First-principles data

With HSE06 hybrid DFT, we obtain for ScHf2B6 (P6/mmm, No. 191) (remark: doubtful: it includes the strain energy of another functional's geometry) a formation energy of -1.05 eV atom⁻¹.

Calculations on CsKLi2ZrS4 (P2, No. 3) with DFT (PBEsol) (remark: doubtful) yield an effective mass of electrons of 1.42 m_e.

With r2SCAN+rVV10, we obtain for NiPtGeO6 (Cm, No. 8) a V/N of 10.8 Å3/atom.

With DFT (PBEsol), we obtain for Pb4CdSe2Te3 (R3m, No. 160) a V/N of 30.0 Å3/atom.

With r2SCAN+D3(BJ), we obtain for MgCl2 (P6_3mc, No. 186) a V/N of 21.8 Å3/atom. In the lab, MgCl2 (P-3m1) shows a volume of 22.68 Å³/atom (diffraction).

With DFT (PBEsol), we obtain for ordered KAuSe0.5Te0.25S0.25 (Imm2, No. 44) a hole effective mass (harmonic mean over directions) of 0.696 m_e.

With r2SCAN meta-GGA, we obtain for Sc2CdSe4 (Fd-3m) (remark: without LO-TO splitting) a highest-frequency Γ mode without LO–TO splitting of 299 cm⁻¹.

Calculations on BaRuAsO6 (P312) with HSE06 hybrid DFT (remark: not the ground state) yield a total magnetic moment per atom of 0.33 μB/atom.

Calculations on ordered BeCd0.5Zn1.5Se3 (P3m1, No. 156) with DFT (PBEsol) (remark: without LO-TO splitting) yield a highest-frequency Γ mode without LO–TO splitting of 532 cm⁻¹.

With PET-MAD-S 1.6+D3(BJ) (machine-learned potential), we obtain for GaAl2As3 (I-4m2, No. 119) a V/N of 22.5 Å3/atom.

With rVV10, we obtain for Al2Se5 (C2/m, No. 12) (-2% uniaxial strain along [010]) a theoretical minimum direct band gap of 1.506 eV.

Calculations on ordered LiScS0.5Te1.5 (C2, No. 5) (on the lattice of Li2In2STe3) with DFT (PBEsol) yield a lowest zone-center optical phonon frequency (negative if imaginary) of 42.48 cm⁻¹, an average high-frequency dielectric constant of 6.008 and a n_avg (long-wavelength limit, mean over directions) of 2.451.